DFT results

Formula; Symmetry; System; Functional; Remark; Result; expt.
W₆PdZn; P4/mmm; -1.6% strain applied along the [110] axis; DFT (PBE); -; volume 15.6 Å3/atom; -
Nb6PtAu; Pm-3; -2.4% biaxial strain in the (001) plane; DFT (PBE); -; "average DOS within approximately ±0.2 eV of the Fermi level 1.199 states/eV per atom; energy relative to the unstrained structure 29.39 meV/atom; mean in-plane normal stress in the tension-positive convention -11.16 GPa"; -
PtSi₄; P4/nbm; -3% strain applied along the [100] axis; DFT (PBE); doubtful: the k-mesh, or the interpolation on it, may be too coarse; average DOS within approximately ±0.2 eV of the Fermi level 0.299 states/eV per atom; -
AlBN2; P-6m2; -; DFT-LDA; -; lowest zone-center optical phonon frequency (negative if imaginary) -71.27 cm⁻¹; -
CaF2-type CoSi₂; -; (110) plane strained biaxially by +1.6%; GFN1-xTB (tight binding); -; volume 13.8 Å3/atom; unstrained CoSi2 (Fm-3m): volume 12.87 Å³/atom (diffraction)
alpha-GeSe; -; -; HSE06@PBE; -; calculated energy gap 1.26 eV; band gap 1.0 eV (single crystal, optical absorption)
Li₇TaO₆; R3; (0001) plane strained biaxially by +0.5%; r2SCAN meta-GGA; -; calculated energy gap 4.88 eV; -
alpha′-CoFe; -; -; DFT (PBEsol); -; magnetic moment per atom 2.26 μB/atom; saturation moment per atom 2.35 μB (CsCl type (B2), atomically ordered)
Li₂AgHF₂; P3̄m1; (0001) plane strained biaxially by -2.25%; DFT (PBEsol); -; "average DOS within approximately ±0.2 eV of the Fermi level 0.092 states/eV per atom; energy relative to the unstrained structure 4.125 meV/atom; mean in-plane normal stress in the tension-positive convention -3.096 GPa"; -
SbVS4; P63/mmc; spins alternating (0001) planes; DFT-LDA; -; "average DOS within approximately ±0.4 eV of the Fermi level 0.626 states/eV per atom; maximum atom-resolved spin moment 0.949 Bohr magnetons"; -
CuCoNi; I4mm; -; PET-OMat-S (machine-learned potential); without LO-TO splitting; highest phonon wavenumber at q = 0 (without LO–TO splitting) 263 cm⁻¹; -
InGa₂AlSe₄; P3m1; -; HSEsol; -; calculated minimum direct band gap 1.600 eV; -
Ga₃AlP₃Sb; Amm2; -; GFN1-xTB (tight binding); -; lowest zone-center optical phonon frequency (negative if imaginary) 34.22 cm⁻¹; -
Co₂PtCu₄; R3m; -; MACE-MPA-0 (machine-learned potential); -; "G_H 62.84 GPa; Hill-averaged Young's modulus 165.9 GPa; C11 278.8 GPa; C12 119.0 GPa; C13 84.50 GPa; C33 258.2 GPa"; -
AuI; P4₂/ncm; -; GW (G₀W₀@PBE); -; calculated energy gap 2.10 eV; -
SnWSe4; P2/m; -; rev-vdW-DF2; -; "crystallographic density D_x 7.139 g/cc; average nearest-neighbour interatomic distance 2.581 Å; unit cell dimension a 5.804 Å; cell parameter along the b axis 3.585 Å; lattice parameter c 6.923 Å; conventional-cell β 93.08 °"; -
LiLaTi₂O₆; I4̄2m; at 3 gigapascals; PBEsol0; -; calculated energy gap 4.31 eV; -
ottemannite Sn₂S₃; Pnma; (010) plane strained biaxially by +1%; rVV10; -; "maximum first-shell Sn–neighbour separation r_max 3.411 Å; lattice strain perpendicular to the (010) planes -0.504 %"; -
β-quartz BeF₂; -; -; PBEsol+D3; -; conduction-band effective mass 0.61 m_e; -
Lu₈O₈STe₃; P4/mmm; -; WC; -; calculated energy gap 0.46 eV; -
CuPt-type InGaAs₂; -; (0001) plane strained biaxially by +2%; PBE+D3(BJ); -; lowest zone-center optical phonon frequency (negative if imaginary) 46.57 cm⁻¹; -
CoNiTe₂; P3̄m1; -1% strain applied along the [0001] axis; DFT (PBE); -; lowest zone-center optical phonon frequency (negative if imaginary) 87.56 cm⁻¹; -
SnGeSi₂O₈; C2; (010) plane strained biaxially by -2%; rigid-ion Morse (force field); -; mean in-plane normal stress in the tension-positive convention -0.206 GPa; -
NiSe; F4̄3m; -; SevenNet-0 (machine-learned potential); doubtful: it includes the strain energy of another functional's geometry; heat of formation -0.30 eV/atom; NiSe (phase not stated): formation enthalpy -14.1 kcal/mol (298 K)